First-principles data

Task: estimate the DFT (PBE) result for Co3NiSiPb (P3m1, No. 156) (-1.5% uniaxial strain along [0001], other dimensions held).
Answer: D(E) averaged from about 0.2 eV below to about 0.2 eV above EF 1.199 states/eV per atom, DOS spin polarization near EF -43.56 % and largest atomic spin magnetic moment 0.827 μ_B

Task: estimate the BLYP result for Ta2W2Mo3 (C2/m) (-1.6% biaxial strain in the (001) plane).
Answer: D(E) averaged from about 0.2 eV below to about 0.2 eV above EF 0.482 states/eV per atom

Task: estimate the DFT (PBE) result for PtAgCuAl (F-43m) (on the lattice of NiAgCuAl).
Answer: D(E) averaged from about 0.2 eV below to about 0.2 eV above EF 0.299 states/eV per atom and mean Fermi speed 11.11 10⁵ m/s

Q: What does DFT (PBEsol) give for strontium copper tungstate (Fm-3m, No. 225)?
A: The D(E) averaged from about 0.2 eV below to about 0.2 eV above EF is 0.194 states/eV per atom, the DOS spin polarization near EF is -91.15 % and the largest atomic spin magnetic moment is 0.640 μ_B.
When Sr2CuWO6 (I4/m) is measured, the ordered moment is 0.57 μB (for Cu, at 3 K, by neutron diffraction, on a powder).

Q: What does LDA (VWN) give for indium suboxide (Pn-3m, No. 224)?
A: The D(E) averaged from about 0.2 eV below to about 0.2 eV above EF is 0.523 states/eV per atom.

Task: estimate the DFT (LDA) result for MnFePd3Ni3 (Pmmm, No. 47) (+1.6% uniaxial strain along [010]).
Answer: D(E) averaged from about 0.2 eV below to about 0.2 eV above EF 0.764 states/eV per atom, DOS spin polarization near EF -36.86 % and largest atomic spin magnetic moment 3.608 μ_B

Q: What does DFT (PBEsol) give for GeSi2C2Sn (Cm) (+1.5% biaxial strain in the (100) plane, other dimensions held)?
A: The D(E) averaged from about 0.2 eV below to about 0.2 eV above EF is 0.113 states/eV per atom, the E_strain is 6.281 meV atom⁻¹ and the mean in-plane stress σ∥ (positive = tensile) is 4.351 GPa.

Task: estimate the DFT (r2SCAN) result for AgIn (Pm-3m, No. 221).
Answer: D(E) averaged from about 0.2 eV below to about 0.2 eV above EF 0.374 states/eV per atom, mean Fermi speed 12.46 10⁵ m/s and energy relative to the P4/mmm phase 37.42 meV atom⁻¹

Q: What does DFT (LDA) give for Ni2Cu5 (R-3m, No. 166) (-1.2% biaxial strain in the (0001) plane)?
A: The D(E) averaged from about 0.2 eV below to about 0.2 eV above EF is 0.509 states/eV per atom, the E_strain is 4.091 meV atom⁻¹ and the mean in-plane stress σ∥ (positive = tensile) is -5.196 GPa.

Q: What does DFT (r2SCAN) give for ordered PdGe0.5Si0.5 (P21/m, No. 11) (+2.25% biaxial strain in the (010) plane, other dimensions held)?
A: The D(E) averaged from about 0.2 eV below to about 0.2 eV above EF is 0.265 states/eV per atom.

Q: What does DFT (PBE) give for ordered LiMg0.5Cd0.5 (Fm-3m, No. 225)?
A: The D(E) averaged from about 0.2 eV below to about 0.2 eV above EF is 0.360 states/eV per atom and the mean Fermi speed is 9.741 10⁵ m/s.

Q: What does DFT (PBE) give for AuCuFe2P2 (P-4m2, No. 115)?
A: The D(E) averaged from about 0.2 eV below to about 0.2 eV above EF is 0.865 states/eV per atom, the DOS spin polarization near EF is -42.43 % and the largest atomic spin magnetic moment is 1.744 μ_B.

Task: estimate the DFT (PBE) result for γ-Nb4N3 (-2.4% biaxial strain in the (001) plane).
Answer: D(E) averaged from about 0.2 eV below to about 0.2 eV above EF 0.369 states/eV per atom

Task: estimate the PW91 result for Pb2TiNbO6 (P4/mmm, No. 123) (-4.5% uniaxial strain along [110]).
Answer: D(E) averaged from about 0.2 eV below to about 0.2 eV above EF 0.246 states/eV per atom and uniaxial normal stress (compression negative) -8.523 GPa

Q: What does PBE+D4 give for AuGaSSe (Cm) (remark: doubtful)?
A: The D(E) averaged from about 0.2 eV below to about 0.2 eV above EF is 0.136 states/eV per atom.

Task: estimate the PW91 result for Sc3PbC (Pm-3m, No. 221).
Answer: D(E) averaged from about 0.2 eV below to about 0.2 eV above EF 0.523 states/eV per atom

Task: estimate the DFT (r2SCAN) result for CsCl-type CoSi (Pm-3m).
Answer: D(E) averaged from about 0.2 eV below to about 0.2 eV above EF 0.318 states/eV per atom, mean Fermi speed 3.672 10⁵ m/s, DOS spin polarization near EF -41.43 %, largest atomic spin magnetic moment 0.944 μ_B and energy relative to the P213 phase 152.8 meV atom⁻¹

Q: What does DFT (PBEsol) give for TaCrMo2N4 (P-6m2, No. 187)?
A: The D(E) averaged from about 0.2 eV below to about 0.2 eV above EF is 0.466 states/eV per atom.

Q: What does DFT (r2SCAN) give for WPtS4 (P2/m, No. 10) (at 1.5 GPa)?
A: The D(E) averaged from about 0.2 eV below to about 0.2 eV above EF is 0.427 states/eV per atom.

Task: estimate the DFT (PBEsol) result for TiIrO3 (R3c).
Answer: D(E) averaged from about 0.2 eV below to about 0.2 eV above EF 0.644 states/eV per atom, DOS spin polarization near EF 60.71 % and largest atomic spin magnetic moment 0.605 μ_B

Task: estimate the rev-vdW-DF2 result for BeZrCTe (R3m, No. 160).
Answer: D(E) averaged from about 0.2 eV below to about 0.2 eV above EF 0.708 states/eV per atom and mean Fermi speed 3.717 10⁵ m/s

Q: What does DFT (r2SCAN) give for RuCo3Si4 (R3) (+1.5% biaxial strain in the (0001) plane)?
A: The D(E) averaged from about 0.2 eV below to about 0.2 eV above EF is 0.499 states/eV per atom, the DOS spin polarization near EF is -44.06 % and the largest atomic spin magnetic moment is 0.767 μ_B.

Task: estimate the r²SCAN+rVV10 result for alpha-WB (I41/amd) (-3% biaxial strain in the (001) plane).
Answer: D(E) averaged from about 0.2 eV below to about 0.2 eV above EF 0.273 states/eV per atom

Q: What does DFT (PBEsol) give for CuTaCo2 (P4/mmm, No. 123) (on the lattice of TiTaCo2)?
A: The D(E) averaged from about 0.2 eV below to about 0.2 eV above EF is 1.177 states/eV per atom, the mean Fermi speed is 2.608 10⁵ m/s and the largest atomic spin magnetic moment is 0.000 μ_B.